Calculated properties

CoMnS3 (P21/m), (010) surface, 8.2 Å film
functional: PBEsol
remark: doubtful
workfunction: 5.41 eV

YZnAsO (R-3m)
functional: HSE06
lattice parameter a: 3.958 angstrom
cell parameter along the c axis: 30.92 angstrom
calculated density: 5.826 g cm⁻³
average nearest-neighbor distance: 2.324 angstrom
minimum atomic pair distance r_min: 2.209 angstrom

tetragonal Mg4CaGe3 (P4/mmm)
functional: PBEsol
average volume per atom: 21.7 Å³ per atom

Ca2Au3InAl4 (P-4m2), neutral N interstitial, 30-atom cell, from the pure elements
functional: BEEF-vdW
remark: doubtful: it includes the strain energy of another functional's geometry
energy of formation: -0.25 eV

orthorhombic FeLi2Br4 (Cmmm), neutral Vac_Br defect (4-fold site), 28-atom cell
functional: HISS
calculated energy separation between the highest filled and lowest empty states: 0.128 eV
total magnetic moment per cell: 15 μ_B
highest spin magnetic moment among all atomic sites: 3.640 μ_B

rhombohedral Al3Ni4Hf (R-3m), Ga_Al defect (8-fold site), 1 in 12
functional: HSE06
density of electronic states g(E) within roughly 0.4 eV on either side of the Fermi level: 0.381 states/eV per atom

trigonal SnPd2Se3(0001) slab (P-3m1), 10.0 Å film
functional: HSE06
density of electronic states g(E) within roughly 0.2 eV on either side of the Fermi level: 0.505 states/eV per atom

Sc3SeS2 (Immm)
functional: r2SCAN
average volume per atom: 18.6 Å³ per atom

monoclinic Pd4Pt5IrSi5 (C2), close pair
functional: HSE06
density of electronic states g(E) within roughly 0.4 eV on either side of the Fermi level: 0.253 states/eV per atom

monoclinic VTi2C2(0 0 1) slab (C2/m), 11.0 Å film
functional: r2SCAN
surface energy γ: 2.59 J/m²

ZnP2 (Pna21)
functional: PBEsol
frequency of the lowest Γ-point optical mode (negative values denote imaginary frequencies): 83.65 cm⁻¹

double perovskite lanthanum zinc titanate
functional: HSE12s
calculated E_g: 5.13 eV
observed: band gap 3.9 eV (powder, diffuse reflectance)